{"compound": "GaB2N2As", "space_group": "P3m1", "system": "on the lattice of GaB2N2P", "method": "DFT (PBEsol)", "D(E) averaged from about 0.2 eV below to about 0.2 eV above EF [states/eV per atom]": 0.069}
{"compound": "WMo4As3P2", "space_group": "Cm", "method": "AM05", "D(E) averaged from about 0.2 eV below to about 0.2 eV above EF [states/eV per atom]": 0.455}
{"compound": "MgB12C2", "space_group": "R-3m", "method": "DFT (PBEsol)", "remark": "doubtful", "unit cell dimension c [Å]": 12.81, "⟨dNN⟩ (Mg site, 2-fold coordination) [Å]": 1.937}
{"compound": "potassium silver telluride K5AgTe3", "space_group": "P-62m", "method": "SevenNet-l3i5 (machine-learned potential)", "V/N [Å³/atom]": 46}
{"compound": "Zr2Nb3N5", "space_group": "P-6m2", "system": "on the lattice of Ti2Nb3N5", "method": "DFT-LDA", "mean nearest-neighbour distance [Å]": 2.152, "⟨dNN⟩ (Zr site, 6-fold coordination) [Å]": 2.203}
{"compound": "NbWMo2S8", "space_group": "Cm", "system": "at 6 GPa", "method": "GFN1-xTB (tight binding)", "V/N [Å³/atom]": 16}
{"compound": "Re2O4Cl5", "space_group": "P1", "system": "+1.5% biaxial strain in the (001) plane", "method": "r²SCAN+rVV10", "d_max from Cl to its first coordination shell [Å]": 2.303, "lattice strain perpendicular to the (001) planes [%]": -1.044}
{"compound": "cadmium manganese chloride CdMnCl4", "system": "two-dimensional structure, +2% uniaxial strain in its plane, at right angles to a shortest lattice vector", "method": "DFT (PBE)", "remark": "doubtful", "CBM effective mass [m_e]": 1.03}
{"compound": "tin disulfide", "system": "two-dimensional structure, +3% biaxial strain in its plane", "method": "r2SCAN meta-GGA", "remark": "without LO-TO splitting", "highest phonon wavenumber at q = 0 (without LO–TO splitting) [cm⁻¹]": 339}
{"compound": "R8 Si", "space_group": "R-3", "method": "DFT (PBE)", "lowest q = 0 optical phonon frequency ν_opt (minus sign if imaginary) [cm⁻¹]": 129.7}
{"compound": "strontium niobium zirconium oxide Sr2NbZrO6", "space_group": "P4/mmm", "method": "AM05", "remark": "doubtful: it includes the strain energy of another functional's geometry", "E_form [eV atom⁻¹]": -3.0}
{"compound": "trigonal lithium niobate", "experiment": "optical gap = 3.85 eV (optical absorption)", "method": "HSE06@PBE", "calculated energy gap [eV]": 5.4}